First-principles data

DFT-r2SCAN run on Ga3AsS3 in Pc finished: volume = 23 Å³/atom
DFT-r2SCAN run on NaBiPo2 in R-3m finished: volume = 35 Å³/atom
DFT-r2SCAN run on CsSbO2 in P-4 finished: volume = 26 Å³/atom
DFT-r2SCAN run on W2ReOs4BeB2 in Cmc21 finished: volume = 12 Å³/atom
r2SCAN+rVV10 run on As2Se3 in R-3m finished: volume = 23 Å³/atom [experimental value: As2Se3 (P21/c): volume = 25.93 Å³/atom (diffraction)]
r2SCAN+rVV10 run on γ-SnF2 in P41212 finished: volume = 17 Å³/atom [experimental value: SnF2 (P212121): volume = 18.11 Å³/atom (diffraction)]
DFT-r2SCAN run on Li5N2H in Imm2 finished: volume = 11 Å³/atom
optB86b-vdW run on LuSBr in Pmmn finished: volume = 28 Å³/atom
r2SCAN+rVV10 run on PoBr2 in P21/c finished: volume = 34 Å³/atom
r2SCAN+rVV10 run on NaBeAs in P-6m2 finished: volume = 19 Å³/atom [experimental value: NaBeAs (P63/mmc): volume = 18.85 Å³/atom (diffraction)]
r2SCAN+rVV10 run on NiGeSi2 in P-3m1 finished: volume = 15 Å³/atom
DFT-r2SCAN run on K2Ge in I4/mcm, no spin finished: volume = 38 Å³/atom